L10 NiFe (space group P4/mmm, no. 123), (110) in-plane biaxial strain of +1.5%, no out-of-plane cell relaxation | DFT-HSE06 (remark: doubtful: it relaxed to a cell whose proportions differ from the given one's by over 8%) | net spin moment: 2.07 μ_B/atom; vs experiment: unstrained Fe0.5Ni0.5 (alloy, Fm-3m): saturation moment per atom = 1.69 μB (experimental value quoted from Swartzendruber et al.)
cadmium indium oxide (space group P$\bar{4}$2m, no. 111) | MS2 (remark: doubtful: it includes the strain energy of another functional's geometry) | enthalpy of formation: -1.20 eV atom⁻¹
Ag3ZnIn2 (space group P4/mmm), on the lattice of Mg3ZnIn2 | WC+SOC | density of electronic states g(E) within roughly 0.2 eV on either side of the Fermi level: 0.343 states/eV per atom
As$_2$SSe$_2$ (space group R$\bar{3}$m, no. 166), (0001) in-plane biaxial strain of -2.25%, no out-of-plane cell relaxation | PBE0-1/3 | calculated band-gap energy: 1.65 eV; vs experiment: unstrained As2SSe2 (amorphous): optical gap = 1.62 eV (298 K, photon energy where absorption coefficient is about 8 cm-1, optical transmission)
Mg$_2$BiS (space group R$\bar{3}$m, no. 166) | DFT-PBEsol | density of electronic states g(E) within roughly 0.2 eV on either side of the Fermi level: 0.231 states/eV per atom | avg. Fermi velocity v$_F$: 8.791 10⁵ m/s
La$_3$HF$_2$Cl$_6$ (space group Cm, no. 8) | r2SCAN+D3(BJ) | mean atomic volume: 23.7 A^3/atom
YTiGe (space group P4/nmm) | HISS | frequency of the lowest Γ-point optical mode (negative values denote imaginary frequencies): 117.3 cm⁻¹
barium carbodiimide (space group R$\bar{3}$m, no. 166), (0001) plane strained biaxially by -0.5% | SCAN+rVV10 | energy relative to the unstrained structure: 0.337 meV/atom | average in-plane normal stress (+ tensile, − compressive): -0.354 GPa
Al$_3$GaN$_2$AsP (space group Cm, no. 8) | DFT-HSE06 | mean atomic volume: 15.4 A^3/atom
BTaO4 (space group F-43m) | DFT-PBEsol | G$_H$: 37.06 GPa | Young's modulus (Voigt–Reuss–Hill average): 102.0 GPa | Poisson's ratio (Hill): 0.376 | longitudinal sound velocity v$_l$ (polycrystalline): 6.954 km s⁻¹ | polycrystalline shear wave velocity: 3.096 km s⁻¹
iron diphosphide (space group I4/mcm, no. 140) | HISS | calculated band-gap energy: 0.00 eV; vs experiment: FeP2 (Pnnm): band gap = 0.37 eV
TlBiF$_4$ (space group R$\bar{3}$m, no. 166) | DFT-PBEsol | conduction-band effective mass: 0.56 m₀
LaCuAuAg (space group R3m, no. 160) | DFT-PBEsol | elastic tensor component C$_{13}$: 63.45 GPa | elastic tensor component C$_{33}$: 99.15 GPa | elastic tensor component C$_{44}$: 30.16 GPa | free-carrier plasma energy averaged over all directions: 4.329 eV | intraband plasma energy for polarisation parallel to the basal plane: 4.819 eV | intraband plasma energy for polarisation parallel to the c axis: 3.125 eV
CSi$_2$ (space group I4$_1$/amd, no. 141) | DFT-PBEsol | enthalpy of formation: 0.17 eV atom⁻¹
NiCuAl (space group Imm2, no. 44) | DFT-HSE06 | enthalpy of formation: -0.36 eV atom⁻¹
CsKPdCl$_4$ (space group Pmmm, no. 47) | PET-MAD-S 1.6 (machine-learned potential) | frequency of the lowest Γ-point optical mode (negative values denote imaginary frequencies): 60.19 cm⁻¹